DFT results

AlSiCN [P3m1], (0001) biaxial strain, ε = +1.2% by HSE06 => calculated bandgap energy 4.61 eV
tantalum [Im-3m], under biaxial strain of -1.5% in the (111) plane, other dimensions fixed by r2SCAN+SOC => calculated bandgap energy 0.00 eV [measured: unstrained Ta (Im-3m): band gap 0 eV (a metal, no gap)]
TlGa3Al2As6 [P3m1] by HISS => calculated bandgap energy 0.98 eV
RhNiCuSi [F-43m] by r2SCAN => calculated bandgap energy 0.00 eV